Calculated properties

Task: estimate the GGA-PBEsol result for fluorite-type CoSi2 [Fm-3m, #225].
Answer: electronic DOS in a window of about ±0.2 eV centered on the Fermi energy 0.354 states/eV per atom and ⟨v_F⟩ 7.314 10⁵ m/s

In the lab, SnS2 (2H polytype, hexagonal layered, P-3m1) shows an electron affinity of 4.16 eV (single crystal, (001) face, 300 K, IPES and XPS secondary electron cut-off).
Q: What does GGA-PBE give for the SnS2 (001) surface [Fd-3m, #227] (film thickness 5.3 Å)?
A: The E_vac − E_CBM is 4.8 eV.

Task: estimate the PBE+D3 result for a phosphorus dopant on a carbon site (P_{C}) (site 1 of 2) in 4H-SiC (substituted fraction x = 1/16) (remark: doubtful: it includes the strain energy of another functional's geometry).
Answer: energy of substitution 2.5 eV

Q: What does GGA-PBEsol give for the CsICl2 (11-20) surface [R-3m, #166] (film thickness 9.0 Å) (remark: doubtful: it includes the strain energy of another functional's geometry)?
A: The surface energy is 0.1 J/m².